Calculated properties

At the MACE-MPA-0 (machine-learned potential) level, a neutral phosphorus vacancy in In₄NPAs₂ (R3m) (32-atom cell, chemical potentials of the pure elements) shows a formation enthalpy of 1.63 eV. According to PBE+D3(BJ), antimony substituting for selenium (site 1 of 3) in Nb₂Se₃Te (P3m1) (doped with 16.7% antimony and biaxially strained by +1% in the (0001) plane) has a length of lattice vector a of 3.507 Å, a c-axis length of 12.49 Å, an average distance from the impurity site to the 3 nearest atoms of 2.907 Å and a per-atom volume change ΔV/V_0 of 0.699 %. At the rev-vdW-DF2 level, a sheet of WMoS₂Se₂ (Pm) (layer count 1) shows an electron affinity of 3.94 eV. According to MACE-MPA-0 (machine-learned potential), a neutral copper vacancy in intermetallic WMoCuAl₅ (P4/mmm) (32-atom cell, chemical potentials of the pure elements) has a formation enthalpy of 1.28 eV. According to LDA, the tantalum niobium nitride TaNbN₂ (P6̄m2) (remark: without LO-TO splitting) has a maximum zone-center phonon frequency (no LO-TO splitting) of 630 1/cm. According to PBE, Ir substituting for Co in MnFe6Co (P4/mmm) (1 in 4) has a DOS within ~0.4 eV of E_F of 0.963 states/eV per atom, a spin polarization ratio near the Fermi energy of 24.77 %, a net spin magnetisation per cell of 65.97 μB and a largest on-site spin moment of 2.409 μB. At the PBEsol level, a (010)-oriented intermetallic TiW surface (Cmmm) (11.3 Å thick) shows a DOS within ~0.2 eV of E_F of 1.373 states/eV per atom. At the PBE+D4 level, a (112̄0)-oriented Ga₃AlAs₃Sb surface (P3m1) (8.3 Å thick) shows an electron affinity of 3.78 eV. At the r2SCAN level, a (112̄0)-oriented 2H-silver cobalt oxide surface (7.2 Å thick) (remark: doubtful: it includes the strain energy of another functional's geometry) shows an E_surf of 1.68 J m-2. According to PBE, a neutral titanium vacancy in titanium tantalum silicide TiTaSi₄ (F222) (36-atom cell, chemical potentials of the pure elements) (remark: doubtful: it includes the strain energy of another functional's geometry) has a formation enthalpy of 3.80 eV. At the PBE+D3(BJ) level, CuPt-ordered In2PAs (R3m) (remark: doubtful: it includes the strain energy of another functional's geometry) shows a formation enthalpy of -0.18 eV atom⁻¹. According to r2SCAN, a (010) slab of tantalum pentoxide (Ta₂O₅) (Cmmm) (6.5 Å thick) has an electron affinity of 3.50 eV. Experimentally, Ta2O5 (phase not stated) has an electron affinity of 3.3 eV. At the PBEsol level, aluminum vanadate (AlVO₄) (I4̄m2) shows a volume per atom of 10.2 Å3/atom. According to HSE06@PBE, a sheet of 4H-gallium selenide (layer count 1) has a theoretical band gap of 2.85 eV. Experiment gives GaSe (P63mc) a band gap of 3.5 eV (film, 1 layer, 77 K, scanning tunnelling spectroscopy). According to PBEsol, a (010)-oriented MnP-type platinum silicide surface (3.6 Å thick) has an avg. NN distance r_NN of 2.426 Å, a z_max − z_min of the slab's atomic positions of 2.646 Å and a minimum nearest-neighbour distance of 2.426 Å. According to SevenNet-0 (machine-learned potential), P substituting for O (6-fold site) in hexagonal La2O3 (P-3m1) (under +1.5% of biaxial strain in the (0001) plane, 1 in 18) has a ΔE_sub of 4.86 eV. According to PBEsol, the (001) surface of stishovite (SiO2) (P42/mnm) (5.4 Å film) has an avg. NN distance r_NN of 1.675 Å, a z_max − z_min of the slab's atomic positions of 5.792 Å and a minimum nearest-neighbour distance of 1.674 Å. According to PBEsol, a (100)-oriented intermetallic Pd₂Ni₃ surface (C2/m) (11.0 Å thick) has a net magnetization of 0.56 μB/atom. According to LDA, the indium gallium selenide In₃GaSe₄ (Cm) (remark: doubtful: it includes the strain energy of another functional's geometry) has a formation enthalpy of -0.47 eV atom⁻¹. According to PBE, half-Heusler ZrCoSb has a theoretical min. direct gap of 1.733 eV. According to r2SCAN, a neutral carbon interstitial defect in rocksalt hafnium nitride (32 atoms per supercell) has a largest host-atom relaxation distance of 1.389 Å. According to rigid-ion Morse (force field), the (001) surface of SnGeO4 (P-421m) (6.1 Å film) has an E_surf of 1.76 J m-2. According to r2SCAN, a (110) slab of strontium tin bismuth phosphide Sr₂SnBiP₂ (P4mm) (6.3 Å thick) has a WF of 3.82 eV. At the HSE06 level, a (112̄0)-oriented CsRbClI surface (R3m) (10.2 Å thick) shows an IP of 5.87 eV. At the HSE06@PBE level, a (110)-oriented beta-gallium oxide surface (C2/m) (9.0 Å thick) shows an electron affinity of 4.76 eV. When Ga2O3 (C2/m) is measured, the electron affinity is 4 eV. At the WC level, a (0001) film of intermetallic Mn₃Ir (~8 Å thick, outermost Mn replaced by Al) shows a DOS within ~0.2 eV of E_F of 0.922 states/eV per atom. At the PBE level, the hafnium titanium nitride HfTi₂N₃ (P3̄m1) shows a formation enthalpy of -1.71 eV atom⁻¹. According to PBE, Ni₄Si₃Ge (Pm) has a mean Ge–neighbor distance (6 nearest neighbors) of 2.416 Å and a mean Si–neighbor distance (6 nearest neighbors) of 2.367 Å. According to PBEsol, strontium substituting for terbium in intermetallic TbLaCo₄ (F4̄3m) (1/4 substitution) has a length of lattice vector a of 7.091 Å, an average distance from the impurity site to the 16 nearest atoms of 3.027 Å and a per-atom volume change ΔV/V_0 of 1.861 %. According to r2SCAN, a neutral hafnium-on-zirconium antisite defect (next to 3 C and 3 N) in HfZr₂CN₂ (P3m1) (24 atoms per supercell) has an average outward displacement of the defect's nearest neighbors of -0.027 Å and a largest host-atom relaxation distance of 0.036 Å. According to PBE+D3(BJ), a sheet of Pt₃S₂Se₄ (C2/m) (2L) has an avg. NN distance r_NN of 2.450 Å, a vertical distance between the top and bottom atoms of 7.639 Å and an average interlayer distance d of 4.961 Å. At the HSE06@PBE level, a (100) slab of gallium aluminum antimonide Ga₂Al₃Sb₅ (C2) (19.4 Å thick) shows an IP of 4.83 eV.